Computed values

formula & space group & case & theory & remark & result & measured \\
\hline
YPt$_{2}$Ga$_{2}$ & P4/nmm, no. 129 & - & AM05 & doubtful: it includes the strain energy of another functional's geometry & heat of formation -0.94 eV atom⁻¹ & - \\
rock-salt lead monoselenide & Fm$\bar{3}$m, no. 225 & - & DFT (LDA) & - & bulk modulus B$_{0}$ 59 GPa & bulk modulus 47.9 GPa (rock salt, 298 K, high-pressure neutron powder diffraction) \\
Y$_{2}$Ag$_{2}$SiGe & P$\bar{6}$m2, no. 187 & 1:1 superlattice & DFT-HSE06 & - & heat of formation -0.63 eV atom⁻¹ & - \\
HfTaMn2 & P4/mmm & - & OFR2 & - & optical reflectance for 589 nm light 56.79 %; n(589 nm) 4.796; optical extinction coefficient at a wavelength of 589 nm 3.287; n(193 nm) 1.296; optical extinction coefficient at a wavelength of 193 nm 2.956 & - \\
InSnCu$_{2}$ & P$\bar{3}$m1, no. 164 & 4:4 superlattice & DFT-r2SCAN & - & heat of formation 0.00 eV atom⁻¹ & - \\
BaSrMgZnN & Pmmm & 3 + 3 superlattice & DFT-HSE06 & - & density of electronic states g(E) within roughly 0.4 eV on either side of the Fermi level 0.572 states/eV per atom & - \\
Fe$_{4}$RbKSe$_{4}$ & P4/nmm, no. 129 & 2:2 superlattice & DFT-r2SCAN & - & magnetization M 1.31 Bohr magnetons per atom & - \\
zinc germanium diphosphide & R3m, no. 160 & - & DFT-r2SCAN & - & heat of formation -0.19 eV atom⁻¹ & ZnGeP2 (I-42d): formation enthalpy -96.7 kJ/mol \\